Simulation summary

Crystal  Space group  System  Theory  Remark  Result  measured
magnesium nickel arsenide Mg$_2$Ni$_3$As  #166  -  DFT-PBEsol  -  minimum optical phonon frequency ω$_{min}$ at the Γ point (imaginary modes negative) 115.7 cm-1; phonon-limited basal-plane resistivity at 300 K 24.26 μΩ·cm; e-ph resistivity at 300 K (I ∥ c) 7.264 μΩ·cm; EPC constant λ 0.272; electron mean free path (EMFP) at 300 K 8.441 nm  -
CsRbPbZn2S4  Cm  -  DFT-r2SCAN  -  m$_e$* 0.51 m_e  -
barium palladium oxide BaPdO$_3$  #12  -  MACE-MPA-0 (machine-learned potential)  -  incompressibility 64 GPa  -
K2SnTeO6  R3  -  SevenNet-l3i5 (machine-learned potential)  -  minimum optical phonon frequency ω$_{min}$ at the Γ point (imaginary modes negative) 119.5 cm-1  -
Mn-Fe-Ni-Al compound Mn$_3$Fe$_2$NiAl$_6$  #65  -  DFT-r2SCAN  doubtful  V/N 13 A^3/atom  -
B7NAs6  R3  -  GFN1-xTB (tight binding)  -  V/N 12 A^3/atom  -
Ta-Al compound Ta$_8$Al  #139  -1% biaxial strain in the (001) plane  DFT-r2SCAN  -  minimum optical phonon frequency ω$_{min}$ at the Γ point (imaginary modes negative) 71.86 cm-1  -
Cu-Ni compound Cu$_5$Ni  #123  -  PBEsol+SOC  -  N(E) within ~0.2 eV of E$_F$ 0.473 states/eV per atom  -
potassium lanthanum tin oxide KLaSn$_2$O$_6$  #12  -  DFT-HSE06  -  incompressibility 93 GPa  -
InGa2SbAs2  Imm2  -  PET-OMAD-S (machine-learned potential)  -  incompressibility 54 GPa  -
hafnium titanium nitride Hf$_2$TiN  #65  -  DFT-HSE06  -  N(E) within ~0.2 eV of E$_F$ 0.392 states/eV per atom; Fermi-surface average of v$_F$ 4.443 10⁵ m/s  -
cesium silver bromide CsAgBr$_2$  #123  -  r²SCAN+D3(BJ)  doubtful: it includes the strain energy of another functional's geometry  ΔH$_{mix}$ relative to AgBr (Fm$\bar{3}$m) and CsBr (Fm$\bar{3}$m) 292.1 meV/atom  -
Ag$_2$Ga$_2$SSe$_3$  #5  +0.8% biaxial strain in the (001) plane  DFT-HSE06  -  V/N 24 A^3/atom  -
Ta-Mo compound TaMo$_3$  #71  -  r²SCAN+SOC  -  V/N 16 A^3/atom  -
lanthanum gallium germanide LaGa$_2$Ge$_2$  #139  -  DFT-HSE06  -  E$_f$ -0.4 eV atom⁻¹  -
HfSnSSe$_3$  #8  -  r²SCAN+SOC  -  hole eff. mass (directional harmonic avg.) 0.419 m_e  -
Ba$_2$ZnO$_2$BrCl  #8  -  MACE-MPA-0 (machine-learned potential)  -  E$_f$ -2.3 eV atom⁻¹  -
Ag-Cu-Al compound AgCuAl$_4$  #123  -  PET-OMat-S (machine-learned potential)  -  highest phonon frequency at q = 0 for the cell used in the calculation 310.2 cm-1  -
silver gold zinc chloride AgAuZnCl$_4$  #82  -  TM  doubtful: it relaxed to a cell whose proportions differ from the given one's by over 8%  hole eff. mass (directional harmonic avg.) 3.939 m_e  -
BaSr$_2$NiSi$_2$O$_8$  #164  -  rigid-ion Morse (force field)  without LO-TO splitting  highest optical phonon frequency at Γ 937 cm-1  -
SbInO$_3$  #33  -  DFT-r2SCAN  -  static dielectric constant κ 24  -
rock-salt ScN  -  +1.5% uniaxial strain along [111]  HSEsol  -  computed band gap 0.7 eV  unstrained ScN (Fm-3m): band gap 0.9 eV
lead telluride PbTe  #194  -  DFT-r2SCAN  -  V/N 43 A^3/atom  PbTe (Fm-3m): volume 33.36 Å³/atom (120 K, diffraction)
Co-Pd-Pt compound Co$_2$PdPt$_5$  #139  +1.2% uniaxial strain along [001]  DFT-PBEsol  -  N(E) within ~0.2 eV of E$_F$ 1.377 states/eV per atom; spin polarization P close to the Fermi level -46.97 %; max. atomic spin moment m$_s$ 1.949 μB; uniaxial stress (tension positive) 2.601 GPa  -
SrAg2PbCl6  R-3  -  DFT-PBEsol  -  V/N 28 A^3/atom  -
La$_4$Pd$_2$Zn$_2$BC  #139  -  DFT-r2SCAN  without LO-TO splitting  highest optical phonon frequency at Γ 797 cm-1  -
Si5GeP6  Cm  -  rVV10  doubtful: the gap is so narrow that the bands may be inverted  hole eff. mass (directional harmonic avg.) 0.334 m_e  -
RbIrSe2  R-3m  -  WC  doubtful: it includes the strain energy of another functional's geometry  E$_f$ -0.6 eV atom⁻¹  -
GaSc$_3$N$_3$As  #156  -  DFT-HSE06  -  E$_f$ -1.1 eV atom⁻¹  -
rubidium gallium hydride RbGaH  #166  on the lattice of KGaH  DFT (LDA)  -  N(E) within ~0.2 eV of E$_F$ 0.049 states/eV per atom  -
K$_2$H$_2$S  #15  -  DFT-PBEsol  -  computed direct band gap 3.821 eV  -
Bi$_3$SbSeTe$_5$  #8  -  rVV10  -  E$_f$ -0.2 eV atom⁻¹  -